First-principles data

Calculations on AgCu2I3 (I-4m2) with GFN1-xTB (tight binding) yield a m_h* (harmonic average over directions) of 0.844 m_e.
Calculations on rutile germanium dioxide with LAK yield a mean atomic volume of 9.6 Å³/atom. As measured, it has a volume of 9.26 Å³/atom (diffraction).
Calculations on orthorhombic W3GeSi5 (#42) (-3% uniaxial strain parallel to [001]) with DFT (PBE) (remark: doubtful) yield an average DOS within approximately ±0.2 eV of the Fermi level of 0.088 states/eV per atom.
With PBE+U, we obtain for Sr2Mn3F10 (C2/m) a magnetic moment per atom of 0.00 μ_B/atom.
Calculations on rhombohedral hafnium molybdenum carbide Hf2Mo3C5 (#166) with PET-MAD-S 1.6 (machine-learned potential) yield a Hill-averaged shear modulus G_H of 147.3 GPa, an isotropic Young's modulus in the Voigt–Reuss–Hill (VRH) scheme of 374.0 GPa, a c11 of 469.0 GPa, a c12 of 188.1 GPa, a c13 of 174.6 GPa and a c33 of 421.0 GPa.
Calculations on monoclinic rubidium cobalt oxide Rb3CoO3 (#14) with PBE+U yield a magnetic moment per atom of 0.00 μ_B/atom.
Calculations on Nb4AlC3 MAX phase (+0.75% uniaxial strain parallel to [1-100]) with DFT (PBEsol) yield an average DOS within approximately ±0.4 eV of the Fermi level of 0.289 states/eV per atom, an E_strained − E_unstrained of 0.795 meV per atom and a uniaxial tensile stress (negative in compression) of 2.791 GPa.
With SevenNet-0 (machine-learned potential), we obtain for HfSi2C3 (P3m1) a frequency of the lowest Γ-point optical mode (negative values denote imaginary frequencies) of 31.38 cm-1.
With DFT (r2SCAN), we obtain for monoclinic niobium zirconium nitride Nb2ZrN3 (#10) (constrained to the Hf2ZrN3 lattice) an average nearest-neighbor distance ⟨d_NN⟩ of 2.244 Å and an average nearest-neighbor distance at the 6-coordinate Nb site of 2.265 Å.
Calculations on rhombohedral Cd2Zn3S4Se (#160) (-1.2% isotropic strain within the (0001) plane) with Stillinger-Weber (force field) yield an E_strained − E_unstrained of 2.891 meV per atom and a mean in-plane normal stress in the tension-positive convention of -1.755 GPa.
With MEAM (force field), we obtain for CsCl-type CuPd (+1% isotropic strain within the (001) plane) an E_strained − E_unstrained of 0.346 meV per atom and a mean in-plane normal stress in the tension-positive convention of 0.468 GPa.
With DFT (PBE), we obtain for InAl3Sb4 (Pmm2) (remark: doubtful) a mean electronic dielectric constant ε_∞ of 14.70 and a long-wavelength index of refraction (isotropic average) of 3.833.
Calculations on orthorhombic lead tin hafnium sulfide Pb2SnHfS6 (#38) with DFT (PBEsol) yield a mean atomic volume of 25.0 Å³/atom.
Calculations on rhombohedral Ga2Al2BP5 (#160) with DFT (PBE) yield a heat of formation of -0.34 eV/atom.
Calculations on monoclinic hafnium silicate (#5) (constrained to the GeSiO4 lattice) with DFT (PBE) yield a calculated band-gap energy of 4.67 eV. Experimentally, unstrained HfSiO4 (amorphous) has a band gap of 6.0 eV.
Calculations on tetragonal intermetallic PdCuTi4 (#123) with vdW-DF (remark: doubtful: it includes the strain energy of another functional's geometry) yield a heat of formation of 0.26 eV/atom.
Calculations on tetragonal WGeO4 (#123) with MACE-MPA-0 (machine-learned potential) yield a frequency of the lowest Γ-point optical mode (negative values denote imaginary frequencies) of -289.2 cm-1.
With rev-vdW-DF2, we obtain for orthorhombic SnGeSeTe (#26) (+2% isotropic strain within the (100) plane) a mean atomic volume of 28.6 Å³/atom.
Calculations on GaAlPSb (Pmm2) with DFT (PBEsol) yield a frequency of the lowest Γ-point optical mode (negative values denote imaginary frequencies) of 71.70 cm-1.
Calculations on monoclinic gallium aluminum oxide GaAlO3 (#8) (+2.25% isotropic strain within the (001) plane) with DFT (PBEsol) yield a conduction-band effective mass of 0.30 m_e.
Calculations on monoclinic ordered Sc0.875In0.125N (#12) with DFT (PBE) yield a m_h* (harmonic average over directions) of 0.457 m_e.
Calculations on damiaoite (PtIn2) with DFT (r2SCAN) (remark: without LO-TO splitting) yield a top zone-centre optical mode of 137 cm-1.
Calculations on Ta3VO10 (Amm2) (+3% shear strain between [001] and [100]) with DFT (PBEsol) (remark: doubtful) yield a m_h* (harmonic average over directions) of 7.940 m_e.
Calculations on monoclinic lead scandium telluride Pb2Sc2Te5 (#8) with SevenNet-l3i5 (machine-learned potential) yield a mean atomic volume of 33.7 Å³/atom.